{"compound": "monoclinic Mg2Hg2Se3S", "space_group": "Pm", "method": "DFT-PBEsol", "electron effective mass m* [m_0]": 0.09}
{"compound": "orthorhombic Sn2BiPSe5", "space_group": "Cmc2_1", "method": "PET-OMAD-S (machine-learned potential)", "remark": "without LO-TO splitting", "ω_max(Γ) [cm^-1]": 279}
{"compound": "TiAl3-type Pd3In", "space_group": "I4/mmm", "system": "-3% biaxial strain in the (001) plane", "method": "DFT-PBEsol", "DOS near EF (about ±0.2 eV) [states/eV per atom]": 0.549, "mean carrier speed at the Fermi energy [10⁵ m/s]": 5.372, "E_strain [meV/atom]": 12.26, "average in-plane stress (tensile positive) [GPa]": -3.906}
{"compound": "W2MoSe6", "space_group": "P-6m2", "method": "r2SCAN+D3(BJ)", "mh* (harmonic average over directions) [m_0]": 0.909}
{"compound": "monoclinic Ni-Au-In compound Ni4AuIn", "space_group": "C2/m", "system": "at 2.5 GPa", "method": "DFT-PBEsol", "mean atomic volume [Å3/atom]": 12.7}
{"compound": "AlGa4NSb4", "space_group": "R3m", "method": "DFT-r2SCAN", "DOS near EF (about ±0.2 eV) [states/eV per atom]": 0.097}
{"compound": "Cu3Au-type ZrIr3", "system": "at 2 GPa", "method": "DFT (LDA)", "theoretical bandgap energy [eV]": 0.00}
{"compound": "rhombohedral Sr-Ag compound SrAg3", "space_group": "R-3m", "method": "MACE-MPA-0 (machine-learned potential)", "mean atomic volume [Å3/atom]": 25.9}
{"compound": "triclinic C22H18O2", "space_group": "P-1", "system": "at 2 GPa", "method": "DD-r2SCANH", "theoretical lowest direct bandgap [eV]": 4.262}
{"compound": "Pb3ZnSTe3", "space_group": "R3m", "method": "PET-OMat-S (machine-learned potential)", "ΔEf [eV atom⁻¹]": -0.32}
{"compound": "B2 CdLa", "method": "optB88-vdW", "mean atomic volume [Å3/atom]": 29.7, "expt.": "volume = 29.66 Å³/atom (diffraction)"}
{"compound": "trigonal lanthanum iridium cobalt oxide (LaIrCoO6)", "space_group": "P312", "system": "at 2 GPa", "method": "DFT-r2SCAN", "magnetization M [μB per atom]": 0.33}
{"compound": "trigonal lutetium scandium sulfide (LuScS2)", "space_group": "P-3m1", "method": "PET-OMat-S (machine-learned potential)", "remark": "without LO-TO splitting", "ω_max(Γ) [cm^-1]": 350}
{"compound": "HfZr5S6", "space_group": "P-62m", "method": "HISS+SOC", "theoretical bandgap energy [eV]": 0.00}
{"compound": "tetragonal barium yttrium cobalt oxide (BaYCo2O5)", "space_group": "P4/mmm", "system": "spins ferromagnetic", "method": "DFT-PBEsol", "DOS near EF (about ±0.2 eV) [states/eV per atom]": 0.722, "spin polarization around the Fermi energy [%]": -62.46, "largest atomic spin magnetic moment [μ_B]": 0.682}
{"compound": "hexagonal hafnium antimonide (Hf5Sb4)", "space_group": "P6_3/mcm", "method": "optB88-vdW", "DOS near EF (about ±0.4 eV) [states/eV per atom]": 0.547}
{"compound": "monoclinic strontium orthostannate", "space_group": "P2_1/c", "system": "+1.6% uniaxial strain along [010], other dimensions held", "method": "optB88-vdW", "electron effective mass m* [m_0]": 0.39}
{"compound": "Ni3Li", "space_group": "Pmm2", "method": "DFT (LDA)", "softest optical mode frequency at q = 0 (negative if unstable) [cm^-1]": 132.9}
{"compound": "rhombohedral Ga2PAs", "space_group": "R-3m", "method": "DFT-r2SCAN", "a [Å]": 3.925, "cell length c [Å]": 39.03, "ρ_calc [g/cc]": 4.695, "nearest-neighbor distance averaged over all atoms [Å]": 2.376}
{"compound": "cubic Nb-Ag compound NbAg3", "space_group": "Fm-3m", "method": "WC", "ΔEf [eV atom⁻¹]": 0.32}
{"compound": "rhombohedral cadmium iodide", "space_group": "R-3m", "method": "HISS", "theoretical lowest direct bandgap [eV]": 3.616, "expt.": "CdI2 (P63mc): smallest direct gap = 3.8 eV (at an unstated temperature, by optical reflectivity, on a single crystal)"}
{"compound": "monoclinic chromium(II) chloride", "space_group": "P2_1", "method": "rVV10", "mean atomic volume [Å3/atom]": 22.7, "expt.": "CrCl2 (Pnnm): volume = 22.88 Å³/atom (diffraction)"}
{"compound": "monoclinic Cd2As3I", "space_group": "C2/c", "system": "-1% biaxial strain in the (010) plane", "method": "DFT-r2SCAN", "mean atomic volume [Å3/atom]": 26.9, "expt.": "unstrained Cd2As3I (C2/c): volume = 26.35 Å³/atom (diffraction)"}
{"compound": "rhombohedral CsHgN3O6", "space_group": "R3", "system": "-3% biaxial strain in the (0001) plane", "method": "DFT-PBEsol", "remark": "doubtful: two programs disagree under PBEsol", "electron effective mass m* [m_0]": 0.40}
{"compound": "Cd2HgZn2Te5", "space_group": "I-4m2", "system": "on the lattice of Mg2HgZn2Te5", "method": "PET-MAD-S 1.6+D3(BJ) (machine-learned potential)", "elastic constant C44 [GPa]": 22.65, "ν_VRH": 0.344, "longitudinal sound speed in the polycrystalline material [km s⁻¹]": 3.318, "transverse sound velocity vt of the polycrystalline aggregate [km s⁻¹]": 1.616, "θD from the mean sound velocity [K]": 171.6}
{"compound": "rhombohedral As10Te3", "space_group": "R-3m", "method": "TM", "DOS near EF (about ±0.4 eV) [states/eV per atom]": 0.176}
{"compound": "tetragonal Ba4CuAgSb2O8", "space_group": "I4/mmm", "method": "BLYP", "remark": "doubtful: it includes the strain energy of another functional's geometry", "ΔEf [eV atom⁻¹]": -1.68}
{"compound": "orthorhombic GaAlPAs", "space_group": "Pmm2", "system": "-3% biaxial strain in the (001) plane, other dimensions held", "method": "WC", "theoretical bandgap energy [eV]": 0.87}
{"compound": "orthorhombic SiSe2", "space_group": "Ibam", "system": "+3% biaxial strain in the (001) plane, other dimensions held", "method": "MACE-MPA-0+D3(BJ) (machine-learned potential)", "E_strain [meV/atom]": 5.141, "average in-plane stress (tensile positive) [GPa]": 0.841}
{"compound": "hexagonal niobium disulfide", "space_group": "P6_3/mmc", "system": "-2% uniaxial strain along [11-20]", "method": "HSE06+D3(BJ)", "theoretical bandgap energy [eV]": 0.00, "expt.": "unstrained NbS2 (2H, P63/mmc): band gap = 0 eV (a metal, no gap)"}
{"compound": "Mg2HgZnS4", "space_group": "I-42m", "method": "DFT-PBEsol", "θD from the mean sound velocity [K]": 265.4}
{"compound": "GeAsSe", "space_group": "Pnna", "method": "rev-vdW-DF2", "remark": "doubtful: the result may have an error that comes from the set-up or the analysis", "mh* (harmonic average over directions) [m_0]": 0.799}